Calculated properties

According to DFT (r2SCAN), orthorhombic GeNi (space group Pnma) has a length of lattice vector a of 5.293 Å, a unit cell dimension b of 3.458 Å, a c lattice constant of 5.808 Å, a density ρ of 8.207 g cm⁻³, an avg. NN distance rNN of 2.324 Å and a distance from germanium to the closest atom in its first coordination shell of 2.324 Å. As measured, it has a = 5.4, b = 3.45, c = 5.85 Å (powder, X-ray diffraction, on the paper's own axes).
At the DFT (r2SCAN) level, Ba2Ir3O8 (space group C2/m) ((001) in-plane biaxial strain of -1.2%) shows a length of lattice vector a of 11.79 Å, a unit cell dimension b of 6.394 Å, a c lattice constant of 5.514 Å, a density ρ of 8.328 g cm⁻³, an avg. NN distance rNN of 2.088 Å and a distance from iridium to the closest atom in its first coordination shell of 1.990 Å.
According to DFT (PBE), As5Ba2Co4Cu2 (space group I4/mmm) has a length of lattice vector a of 3.922 Å and a c lattice constant of 31.46 Å.
According to DFT (PBEsol), Li3Pd2PtSi3Y3 (space group Cm) (Imm2 ordering) has a length of lattice vector a of 7.811 Å, a unit cell dimension b of 13.53 Å, a c lattice constant of 4.509 Å, a density ρ of 6.651 g cm⁻³ and an avg. NN distance rNN of 2.742 Å.
According to DFT (PBEsol), MgNaSb (space group P4/nmm) (+1% strain applied along the [110] axis) has a length of lattice vector a of 4.623 Å, a c lattice constant of 7.611 Å, a density ρ of 3.452 g cm⁻³, an avg. NN distance rNN of 2.980 Å, a distance from sodium to the closest atom in its first coordination shell of 3.162 Å and a maximum distance from Na to its first-shell neighbors of 3.949 Å. As measured, unstrained MgNaSb (P4/nmm) has a = 4.653 Å.
At the HSE06+D3 level, C8H9NO (space group P-1) shows a length of lattice vector a of 6.613 Å, a unit cell dimension b of 6.791 Å, a c lattice constant of 7.882 Å, a density ρ of 1.302 g cm⁻³ and an avg. NN distance rNN of 1.121 Å. Experiment gives it a = 6.551, b = 6.919, c = 8.027 Å (single crystal, 153 K, single-crystal X-ray diffraction, on the paper's own axes).
According to DFT (r2SCAN), ZrIr6Al (space group P4/mmm) (+2% uniaxial strain along [001]) has a length of lattice vector a of 3.890 Å, a c lattice constant of 7.852 Å, a density ρ of 17.77 g cm⁻³, an avg. NN distance rNN of 2.719 Å, a distance from iridium to the closest atom in its first coordination shell of 2.709 Å and a maximum distance from Ir to its first-shell neighbors of 2.819 Å.
At the r2SCAN+rVV10 level, NiSbSe4 (space group C2/m) (at 0.5 gigapascals) shows a length of lattice vector a of 11.60 Å, a unit cell dimension b of 3.677 Å, a c lattice constant of 6.324 Å, a density ρ of 6.218 g cm⁻³, an avg. NN distance rNN of 2.470 Å and a distance from selenium to the closest atom in its first coordination shell of 2.413 Å.
At the DFT (r2SCAN) level, Pd7Pt (space group Cmmm) shows a length of lattice vector a of 5.522 Å, a unit cell dimension b of 11.06 Å, a c lattice constant of 3.930 Å, a density ρ of 13.00 g cm⁻³, an avg. NN distance rNN of 2.756 Å and a distance from palladium to the closest atom in its first coordination shell of 2.750 Å.
At the DFT (r2SCAN) level, As2Ga3InNP (space group Pmm2) shows a length of lattice vector a of 3.844 Å, a unit cell dimension b of 3.846 Å, a c lattice constant of 10.84 Å, a density ρ of 5.377 g cm⁻³ and an avg. NN distance rNN of 2.308 Å.
At the DFT (r2SCAN) level, Mg3CdZn3O7 (space group R3m) (-2.4% biaxial strain in the (0001) plane) shows a length of lattice vector a of 3.182 Å, a c lattice constant of 57.68 Å, a density ρ of 4.860 g cm⁻³, an avg. NN distance rNN of 1.966 Å, a distance from oxygen to the closest atom in its first coordination shell of 1.934 Å and a maximum distance from O to its first-shell neighbors of 2.195 Å.
At the DFT (r2SCAN) level, In2Au4BiSb (space group Amm2) shows a length of lattice vector a of 16.79 Å, a unit cell dimension b of 3.966 Å, a c lattice constant of 10.78 Å, a density ρ of 12.48 g cm⁻³, an avg. NN distance rNN of 2.835 Å and a distance from indium to the closest atom in its first coordination shell of 2.843 Å.
At the DFT (r2SCAN) level, CuMoO4-III ((001) in-plane biaxial strain of -2%) shows a length of lattice vector a of 4.638 Å, a unit cell dimension b of 4.769 Å, a c lattice constant of 5.968 Å, a density ρ of 5.683 g cm⁻³, an avg. NN distance rNN of 1.833 Å and a distance from copper to the closest atom in its first coordination shell of 1.904 Å. In experiments on CuMoO4 (P-1), a = 4.737, b = 4.872, c = 5.864 Å (crystal structure determination, on the paper's own axes).
According to DFT (PBEsol), CoFe3Ni2Pt2 (space group Pmmm) (-1.5% strain applied along the [100] axis) has a length of lattice vector a of 3.599 Å, a unit cell dimension b of 3.691 Å, a c lattice constant of 7.213 Å, a density ρ of 12.72 g cm⁻³, an avg. NN distance rNN of 2.540 Å and a distance from iron to the closest atom in its first coordination shell of 2.526 Å.
At the DFT (PBEsol) level, Pb3Se2Sn3Te4 (space group C2/m) shows a length of lattice vector a of 19.31 Å, a unit cell dimension b of 4.420 Å, a c lattice constant of 8.852 Å, a density ρ of 7.444 g cm⁻³, an avg. NN distance rNN of 3.064 Å and an angle β between the conventional lattice vectors a and c of 103.6 °.
According to PBE+U, CoCr8Fe3O16 (space group P-4m2) has a length of lattice vector a of 6.038 Å and a c lattice constant of 8.490 Å.